{"compound": "C15b MgCu4Sn", "system": "biaxial ε∥ = +1%, (001) plane", "method": "r2SCAN meta-GGA", "density of states within about 0.2 eV of the Fermi level [states/eV per atom]": 0.145, "energy relative to the unstrained cell [meV/atom]": 1.809, "mean in-plane stress, positive in tension [GPa]": 1.969}
{"compound": "TaInS2", "space_group": "P-6m2", "system": "under uniaxial strain of +1.2% in the [0001] direction", "method": "TPSS", "density of states within about 0.2 eV of the Fermi level [states/eV per atom]": 0.368, "mean Fermi velocity [10⁵ m/s]": 5.173, "energy relative to the unstrained cell [meV/atom]": 1.258, "uniaxial stress, positive in tension [GPa]": 1.445}
{"compound": "LaPtP", "space_group": "P6_3/mmc", "method": "DFT (PBEsol)", "phonon-limited resistivity at 300 K [μΩ cm]": 49.1}
{"compound": "Cd3HgZn3S7", "space_group": "R3m", "method": "DFT (PBEsol)", "hole mass (harmonic mean over directions) [m_e]": 0.344, "shear modulus (Hill average) [GPa]": 21.89, "Young's modulus (Hill average) [GPa]": 59.15, "elastic constant C11 [GPa]": 97.21, "elastic constant C12 [GPa]": 47.92}
{"compound": "MgPb3S2Se2", "space_group": "Pmm2", "method": "r2SCAN meta-GGA", "remark": "without LO-TO splitting", "top optical phonon [cm-1]": 213}
{"compound": "In4AlPSb4", "space_group": "R3m", "method": "HISS", "volume [Å³/atom]": 31.3}
{"compound": "Sc2FeRuIn2", "space_group": "Amm2", "system": "under uniaxial strain of +2.4% in the [100] direction", "method": "r2SCAN+rVV10", "volume [Å³/atom]": 17.7}
{"compound": "In3AlAs4", "space_group": "R3m", "method": "DFT-LDA", "volume [Å³/atom]": 26.2}
{"compound": "Pb5S2Se2Te", "space_group": "R3m", "system": "under uniaxial strain of +2% in the [0001] direction", "method": "r2SCAN+rVV10", "computed smallest direct gap [eV]": 0.680}
{"compound": "MgAgCl3", "space_group": "R-3", "system": "biaxial ε∥ = +3%, (0001) plane", "method": "r2SCAN+D3(BJ)-ATM", "remark": "without LO-TO splitting", "top optical phonon [cm-1]": 283}
{"compound": "Ba4BiTe2Br", "space_group": "I4/mmm", "system": "in the Sr4BiTe2Br lattice", "method": "PBEsol+D3", "lowest optical phonon at the zone centre (negative if imaginary) [cm⁻¹]": 27.55}
{"compound": "zircon lutetium orthovanadate", "system": "under uniaxial strain of +1.2% in the [001] direction", "method": "DFT (PBEsol)", "remark": "without LO-TO splitting", "top optical phonon [cm-1]": 903, "experimental value": "unstrained LuVO4 (I41/amd): highest zone-centre phonon = 899 cm⁻¹ (Raman)"}
{"compound": "In3As2Sb", "space_group": "Pmn2_1", "method": "r2SCAN meta-GGA", "remark": "metallic, and in good metals electrons carry most of the heat; the lattice part leaves out scattering by electrons, so may be too high", "lowest optical phonon at the zone centre (negative if imaginary) [cm⁻¹]": 36.38, "mean lattice thermal conductivity at 300 K [W/(m K)]": 11.66, "mean lattice thermal conductivity at 300 K with a single isotope of each element [W/(m K)]": 11.69}
{"compound": "LiCrO2 (lithium chromium oxide)", "space_group": "Cmcm", "method": "r2SCAN meta-GGA", "highest zone-centre vibration of the computed cell [cm⁻¹]": 680.1, "largest spin moment on one atom [μB]": 2.518, "experimental value": "LiCrO2 (R-3m): ordered moment = 2.68 μB (for Cr, neutron diffraction)"}
{"compound": "VFeIrPt", "space_group": "Pmmm", "method": "DFT (PBEsol)", "remark": "doubtful", "volume [Å³/atom]": 13.2}
{"compound": "GaNbO4 (gallium niobate)", "space_group": "P2_12_12", "method": "PET-OMAD-S (machine-learned potential)", "shear modulus (Hill average) [GPa]": 53.11, "Young's modulus (Hill average) [GPa]": 144.7, "Poisson's ratio (Hill average)": 0.363, "longitudinal speed of sound in a polycrystal [km/s]": 6.495, "transverse speed of sound in a polycrystal [km/s]": 3.015, "elastic Debye temperature [K]": 458.3}
{"compound": "PrHI2", "space_group": "P6_3/mmc", "method": "rVV10", "volume [Å³/atom]": 28.7}
{"compound": "NiSn4", "space_group": "I4/mmm", "method": "optB88-vdW", "volume [Å³/atom]": 24.5}
{"compound": "Mn2GeS4", "space_group": "I-42m", "system": "in the Mn2GeSe4 lattice", "method": "PBEsol+DMFT", "computed band gap [eV]": 2.12}
{"compound": "Ba2GaO3Cl", "space_group": "P4/nmm", "method": "DFT (PBEsol)", "remark": "without LO-TO splitting", "top optical phonon [cm-1]": 590}
{"compound": "ScY2AlO6", "space_group": "C2/m", "system": "in the ScIn2AlO6 lattice", "method": "HSE06 hybrid DFT", "mean distance to the nearest neighbour [Å]": 1.958, "mean distance from the Y site to its 5 nearest neighbours [Å]": 2.268}
{"compound": "KNO2 (potassium nitrite)", "space_group": "C2", "method": "r2SCAN meta-GGA", "shear modulus (Hill average) [GPa]": 5.54, "Young's modulus (Hill average) [GPa]": 15.21, "Poisson's ratio (Hill average)": 0.372, "longitudinal speed of sound in a polycrystal [km/s]": 3.737, "transverse speed of sound in a polycrystal [km/s]": 1.686}
{"compound": "Cd3Hg2Se5", "space_group": "I-4m2", "system": "-2% uniaxial strain along [100]", "method": "Stillinger-Weber (force field)", "remark": "without LO-TO splitting", "top optical phonon [cm-1]": 257}
{"compound": "hcp hafnium", "space_group": "P6_3/mmc", "system": "biaxial ε∥ = +0.5%, (10-10) plane", "method": "HSEsol", "computed band gap [eV]": 0.00, "experimental value": "unstrained Hf (P63/mmc): band gap = 0 eV (a metal, no gap)"}
{"compound": "Ag2SnTe3", "space_group": "Cmc21", "method": "r2SCAN meta-GGA", "remark": "doubtful: the gap is so narrow that the bands may be inverted", "hole mass (harmonic mean over directions) [m_e]": 1.118}
{"compound": "Sc2AlN3", "space_group": "P-3m1", "system": "(0001) biaxial strain, ε∥ = +2.4%, ε⊥ = 0", "method": "r2SCAN meta-GGA", "energy relative to the unstrained cell [meV/atom]": 20.07, "mean in-plane stress, positive in tension [GPa]": 12.68}
{"compound": "Mo2RuCu", "space_group": "Cmmm", "system": "in the Ta2RuCu lattice", "method": "r2SCAN meta-GGA", "density of states within about 0.2 eV of the Fermi level [states/eV per atom]": 0.856, "mean Fermi velocity [10⁵ m/s]": 3.697, "Drude plasma energy (mean over directions) [eV]": 5.384, "resistivity times mean free path, ρλ (mean over directions) [10⁻¹⁶ Ω m²]": 8.208}
{"compound": "InCrO2", "space_group": "R-3m", "system": "biaxial ε∥ = +1.5%, (11-20) plane", "method": "r2SCAN meta-GGA", "volume [Å³/atom]": 12.9}
{"compound": "LiHSe (lithium hydrogen selenide)", "space_group": "Ama2", "method": "DFT-LDA", "volume [Å³/atom]": 16.6}
{"compound": "Pt3In4", "space_group": "Cmmm", "method": "DFT (PBEsol)", "density of states within about 0.2 eV of the Fermi level [states/eV per atom]": 0.257, "shear modulus (Hill average) [GPa]": 44.10, "Young's modulus (Hill average) [GPa]": 119.3, "Poisson's ratio (Hill average)": 0.352, "longitudinal speed of sound in a polycrystal [km/s]": 3.861, "transverse speed of sound in a polycrystal [km/s]": 1.844}
{"compound": "Ga7As6P", "space_group": "I-4m2", "method": "DFT (PBEsol)", "lowest optical phonon at the zone centre (negative if imaginary) [cm⁻¹]": 48.16}
{"compound": "Ti8Mo2NiPd", "space_group": "I4/mmm", "method": "HSE06 hybrid DFT", "remark": "doubtful: it includes the strain energy of another functional's geometry", "energy of formation [eV/atom]": -0.14}